Computed values

[vdW-DF-cx] zinc-blende GaN (F-43m): E_form = -0.6 eV atom⁻¹; vs expt.: GaN (P63mc): formation enthalpy = -130 kJ/mol (a quantity whose measured values have been debated)
[r2SCANh] Bi₃O₄Cl (C2/c): theoretical smallest valence-to-conduction band separation at the same k-point = 3.75 eV
[r2SCAN0] tetragonal barium molybdate(VI): E_form = -2.7 eV atom⁻¹; vs expt.: formation enthalpy = -2.674 eV/atom (scheelite, tetragonal, powder, 298.15 K, solution calorimetry)
[revTPSS] CaTi2O4-type magnesium chromite (remark: in its own antiferromagnetic order): magnetic moment = 0.0 Bohr magnetons per atom
[SCAN] defect chalcopyrite mercury selenogallate (I-4): lattice constant a = 5.777 Å, c lattice constant = 10.848 Å; vs expt.: a = 5.72, c = 10.762 Å (ordered tetragonal)
[HSE06 hybrid DFT] Na3Si17 (Fd-3m): atomic volume = 20 Å3/atom
[DFT (PBE)] ilmenite (iron titanium trioxide): lattice constant a = 5.080 Å, c lattice constant = 14.081 Å; vs expt.: a = 5.093, c = 14.055 Å (ilmenite, 298 K, X-ray diffraction)
[HSE06 hybrid DFT] lithium iodide (Fm-3m) (remark: of the electrons alone, at long wavelengths): refractive index (RI) = 1.97, Δn = 0.000; vs expt.: refractive index = 1.955 (at 589 nm, 298 K)
[vdW-DF-cx] Hf2InC MAX phase (P63/mmc): lattice constant a = 3.296 Å, c lattice constant = 14.706 Å; vs expt.: a = 3.3, c = 14.73 Å (MAX phase)
[BEEF-vdW] La3S4 (I-43d): E_form = -2.2 eV atom⁻¹; vs expt.: formation enthalpy = -401 kcal/mol, or -2.48 eV/atom (298 K)
[SCAN] CeNaP₂Se₆ (P2₁/c): atomic volume = 26 Å3/atom; vs expt.: volume = 25.52 Å³/atom (293 K, diffraction)
[revPBE+D3] barium sulphate (Pnma): E_form = -2.3 eV atom⁻¹; vs expt.: formation enthalpy = -1473.2 kJ/mol, or -2.5448 eV/atom (298 K)
[optB88-vdW] rock-salt SrS (Fm-3m): E_form = -2.4 eV atom⁻¹; vs expt.: formation enthalpy = -452.6 kJ/mol (298 K)
[r2SCAN+D3] cubic SrTiO3 (Pm-3m): theoretical band gap Eg = 2.3 eV; vs expt.: band gap = 3.2 eV (powder, photoelectrochemical photocurrent spectrum)
[rVV10] Re₄Si₇ (Cm): atomic volume = 14 Å3/atom
[HSE06 hybrid DFT] C15 ScAl2 (Fd-3m): atomic volume = 18 Å3/atom